{"formula": "MgGeN₂", "sg": "R3m", "case": "biaxially strained by -2% in the (0001) plane", "xc": "DFT (PBE)", "strain normal to the (0001) plane [%]": 0.740}
{"formula": "monoclinic TiO", "sg": "C2/m", "xc": "GFN1-xTB (tight binding)", "remark": "doubtful: it relaxed to a cell whose proportions differ from the given one's by over 8%", "volume [Å³/atom]": 10.8, "measured": "volume = 10.80 Å³/atom (diffraction)"}
{"formula": "SiSn", "sg": "R-3m", "xc": "DFT (PBEsol)", "density of states within about 0.2 eV of the Fermi level [states/eV per atom]": 0.235}
{"formula": "GaAuCs₂Cl₆", "sg": "Fm-3m", "xc": "HSE03", "calculated smallest direct gap [eV]": 0.251}
{"formula": "VTiGeSi₃", "sg": "C2", "xc": "DFT (PBE)", "lattice constant a [Å]": 4.759, "lattice constant b [Å]": 8.243, "lattice constant c [Å]": 4.882, "density [g/cm³]": 5.076, "mean distance to the nearest neighbour [Å]": 2.528, "β of the conventional cell [°]": 119.1}
{"formula": "MgLa2O4", "sg": "I4/mmm", "case": "+1.6% uniaxial strain along [110]", "xc": "DFT (PBE)", "volume [Å³/atom]": 14.0}
{"formula": "Sc3InAl2N6", "sg": "Cm", "case": "+1.5% biaxial strain in the (001) plane, other dimensions held", "xc": "DFT (PBEsol)", "remark": "doubtful", "mean electronic relative permittivity": 8.644, "long-wavelength refractive index (mean over directions)": 2.940}
{"formula": "Rb₂FBr", "sg": "P4/mbm", "case": "+0.5% [100] uniaxial strain", "xc": "r2SCAN meta-GGA", "energy relative to the unstrained cell [meV/atom]": 0.063, "uniaxial stress, positive in tension [GPa]": 0.135}
{"formula": "monoclinic HfO₂", "case": "(001) plane strained biaxially by +2.4%, remaining dimensions unchanged", "xc": "r2SCAN meta-GGA", "mean electron mass [m_e]": 1.51}
{"formula": "Sn4S2SeTe", "case": "sheet", "xc": "SCAN", "remark": "doubtful: it relaxed to a cell whose proportions differ from the given one's by over 8%", "hole mass (harmonic mean over directions) [m_e]": 0.343}
{"formula": "Sr2CrReO6", "sg": "Fm-3m", "case": "-3.6% biaxial strain in the (111) plane", "xc": "DFT (PBEsol)", "remark": "doubtful", "lattice constant a [Å]": 7.671, "density [g/cm³]": 7.520, "mean distance to the nearest neighbour [Å]": 2.052, "shortest distance from Sr to its first shell of neighbours [Å]": 2.647, "longest distance from Sr to its first shell of neighbours [Å]": 2.798, "strain normal to the (111) plane [%]": 3.375, "measured": "unstrained Sr2CrReO6 (Fm-3m): a = 7.815 Å (powder, X-ray diffraction)"}
{"formula": "Ga2AlAs3", "sg": "P3m1", "case": "on the lattice of Ga2AlP3", "xc": "GW (G₀W₀@LDA)", "calculated smallest direct gap [eV]": 2.374}
{"formula": "WNbO₄", "sg": "Cmmm", "case": "-0.8% [010] uniaxial strain", "xc": "PET-OMAD-S (machine-learned potential)", "volume [Å³/atom]": 11.3}
{"formula": "ZrSiH₃", "sg": "Cmcm", "xc": "DFT (PBE)", "energy of formation [eV/atom]": -0.23}
{"formula": "ZnAl6SiN8", "sg": "Pm", "case": "+0.75% biaxial strain in the (010) plane", "xc": "DFT (PBE)", "volume [Å³/atom]": 10.8}
{"formula": "Bi₂O₃", "sg": "Pn-3m", "xc": "HSE06 hybrid DFT", "calculated band gap [eV]": 0.00, "measured": "Bi2O3 (monoclinic alpha (JCPDS 71-2274), P21/c): band gap = 2.79 eV (powder, UV-vis diffuse reflectance)"}
{"formula": "B2 AlFe", "case": "biaxially strained by +1.6% in the (001) plane", "xc": "DFT (PBEsol)", "calculated band gap [eV]": 0.00, "measured": "unstrained AlFe (Pm-3m): band gap = 0 eV (metallic, no gap)"}
{"formula": "GaSc₃N₄", "sg": "Cmmm", "xc": "MACE-MPA-0+D3(BJ) (machine-learned potential)", "energy of formation [eV/atom]": -1.61}
{"formula": "Al₄TeSeS₂", "sg": "P3m1", "xc": "rVV10", "volume [Å³/atom]": 25.4}
{"formula": "SnGeRhVTe6", "case": "sheet, +2.4% biaxial strain in its plane", "xc": "PBEsol+U", "remark": "doubtful", "ionization energy [eV]": 5.18}
{"formula": "NaPO₃", "sg": "R3m", "xc": "rev-vdW-DF2", "hole mass (harmonic mean over directions) [m_e]": 2.215}
{"formula": "GeSi3O8", "sg": "P3", "case": "-1.5% uniaxial strain along [1-100]", "xc": "HSE06@PBE", "calculated smallest direct gap [eV]": 6.723}
{"formula": "Si₂GeSn", "sg": "P3m1", "xc": "DFT (PBE)", "lattice constant a [Å]": 4.063, "lattice constant c [Å]": 13.72, "density [g/cm³]": 4.191, "mean distance to the nearest neighbour [Å]": 2.485}
{"formula": "hcp Hf", "sg": "P6₃/mmc", "case": "biaxially strained by -0.75% in the (10-10) plane", "xc": "DFT (PBE)", "remark": "without LO-TO splitting", "top optical phonon [cm-1]": 101}